Calculated properties

Within mBJ, SnCSi2O8 (space group Imm2, orthorhombic) (remark: doubtful) is found to have a hole mass (harmonic mean over directions) of 1.892 m_e.
Within PBEsol, GeSi2O6 (space group C2, monoclinic) (-4.5% isotropic strain within the (001) plane) is found to have a longest distance from Si to its first shell of neighbours of 1.632 Å and a strain normal to the (001) plane of 1.674 %.
Ag2ClI (space group P3m1, trigonal) was studied in PBE0, where its calculated band gap equals 2.4 eV.
Within revPBE+D3(BJ), Ga3PAs2 (space group I-4m2, tetragonal) is found to have a calculated smallest direct gap of 0.675 eV.
In experiments on unstrained CsGeCl3 (hexagonal), the density is 3.15 g/cm³ (298 K). rhombohedral perovskite CsGeCl3 (uniaxially strained by -0.75% along [1-100]) was studied in PBE, where its lattice constant c equals 9.755 Å, its density equals 3.089 g/cm³, its mean distance to the nearest neighbour equals 2.698 Å, its shortest distance from Cs to its first shell of neighbours equals 3.852 Å, its longest distance from Cs to its first shell of neighbours equals 4.013 Å and its mean transverse strain equals 0.231 %.
Within r²SCAN, Sr2SnTiO6 (space group P4mm, tetragonal) (with the lattice vectors of Ba2SnTiO6) is found to have a calculated band gap of 2.7 eV.
In the lab, CuSbS2 (Pnma) shows a volume of 20.70 Å³/atom (diffraction). CuSbS2 (space group Pnma, orthorhombic) was studied in RPBE, where its volume equals 22 Å³/atom.
SrZrPd4Ga4 (space group P4mm, tetragonal) (-4.5% biaxial (001) strain at constant perpendicular cell length) was studied in PBEsol, where its density of states within about 0.2 eV of the Fermi level equals 0.550 states/eV per atom.
Within PBE+D3(BJ), WMoO4 (space group P-6m2, hexagonal) is found to have a volume of 11 Å³/atom.
Within PBE, ScNbSi2 (space group Pmc21) (-1% biaxial strain in the (001) plane) is found to have a density of states within about 0.2 eV of the Fermi level of 0.269 states/eV per atom, an energy relative to the unstrained cell of 2.881 meV/atom and a mean in-plane stress, positive in tension of -2.701 GPa.
RbLiTaNbO6 (space group R3, rhombohedral) (with the lattice vectors of KLiTaNbO6) was studied in PBE, where its mean electron effective mass equals 1.27 m_e.
Zn2ScAl3O8 (space group R-3m, rhombohedral) was studied in WC, where its volume equals 10 Å³/atom.
Within rSCAN, Al4P3As (space group Amm2, orthorhombic) is found to have a hole mass (harmonic mean over directions) of 0.351 m_e.
Nb2GeAs (space group P6_3/mmc, hexagonal) was studied in MACE-MPA-0 (machine-learned potential) (remark: doubtful: it relaxed to a cell whose proportions differ from the given one's by over 8%), where its lowest optical phonon at the zone centre (negative if imaginary) equals 89.20 cm⁻¹.
Within LDA (VWN), Cu3Au-type PdCu3 (+1% isotropic strain within the (111) plane) is found to have a density of states within about 0.2 eV of the Fermi level of 0.374 states/eV per atom and a mean Fermi velocity of 6.297 10⁵ m/s.
Within optB88-vdW, CuInTe2 (space group C2/m, monoclinic) is found to have a density of states within about 0.2 eV of the Fermi level of 0.670 states/eV per atom and a mean Fermi velocity of 5.654 10⁵ m/s.
A 2D sheet of TaSe2 was studied in PBE (remark: without LO-TO splitting), where its highest zone-center phonon frequency equals 258 cm-1.
Within PBE, a 2D sheet of HfSTe is found to have a calculated smallest direct gap of 0.727 eV.
As measured, Ba2MgWO6 (Fm-3m) has a volume of 13.32 Å³/atom (diffraction). Within PET-MAD-S 1.6 (machine-learned potential), double perovskite Ba2MgWO6 (space group Fm-3m) is found to have a volume of 13 Å³/atom.
When MgZnO2 (alloy, P63mc) is measured, the band gap is 4.5 eV (film). Within HSE06@PBE, MgZnO2 (space group Pmc2_1, orthorhombic) (+1.6% axial strain along [100] at fixed cross-section) is found to have a calculated smallest direct gap of 3.780 eV.
Ni6BSi2 (space group P-62m) (+1.6% biaxial strain in the (10-10) plane, other dimensions held) was studied in LDA, where its density of states within about 0.2 eV of the Fermi level equals 0.448 states/eV per atom, its energy relative to the unstrained cell equals 8.266 meV/atom and its mean in-plane stress, positive in tension equals 8.203 GPa.
La2Ni2Ga3Al (space group Amm2, orthorhombic) (-3% isotropic strain within the (010) plane) was studied in MACE-MPA-0 (machine-learned potential), where its energy relative to the unstrained cell equals 19.23 meV/atom and its mean in-plane stress, positive in tension equals -5.318 GPa.
Within PBE, Pd2GeSi (space group Pmn2_1, orthorhombic) (uniaxially strained by +0.75% along [001]) is found to have a calculated band gap of 0.0 eV.
Pr2Mn4Co13 (space group R3m, rhombohedral) was studied in PBE, where its volume equals 13 Å³/atom.
Al2PSb (space group R3m, rhombohedral) was studied in revPBE, where its volume equals 26 Å³/atom.
Within r²SCAN, Li4NbCo3O8 (space group R-3m, rhombohedral) is found to have a largest spin moment on one atom of 2.792 μB.
Within PET-OMat-S (machine-learned potential), Zr2CH (space group R-3m) is found to have a formation energy of -0.7 eV/atom.
TiHf2NbO8 (space group P2, monoclinic) (uniaxially strained by -1.5% along [010]) was studied in vdW-DF-cx (remark: doubtful: the average over energy may be far from the value at the Fermi level itself, and can even change the other way), where its density of states within about 0.4 eV of the Fermi level equals 0.332 states/eV per atom and its spin polarisation near the Fermi level equals 49.84 %.
Mg4S3Te (space group P3m1, trigonal) was studied in MACE-MPA-0 (machine-learned potential), where its lowest optical phonon at the zone centre (negative if imaginary) equals 38.93 cm⁻¹.
Within PBEsol, CuInAsCl (space group I212121) (+2.4% biaxial strain in the (001) plane) is found to have a longest distance from Cu to its first shell of neighbours of 2.452 Å and a strain normal to the (001) plane of -3.698 %.
Within MACE-MPA-0 (machine-learned potential), B3NPAs (space group Cm, monoclinic) is found to have a shear modulus (Hill average) of 96.51 GPa, a Young's modulus (Hill average) of 248.7 GPa, a Poisson's ratio (Hill average) of 0.288, a Vickers hardness (empirical estimate) of 14.57 GPa, a longitudinal speed of sound in a polycrystal of 9.041 km/s and a transverse speed of sound in a polycrystal of 4.932 km/s.
Within TPSS, MoV3O8 (space group C2/m, monoclinic) (remark: doubtful: it includes the strain energy of another functional's geometry) is found to have a formation energy of -2.2 eV/atom.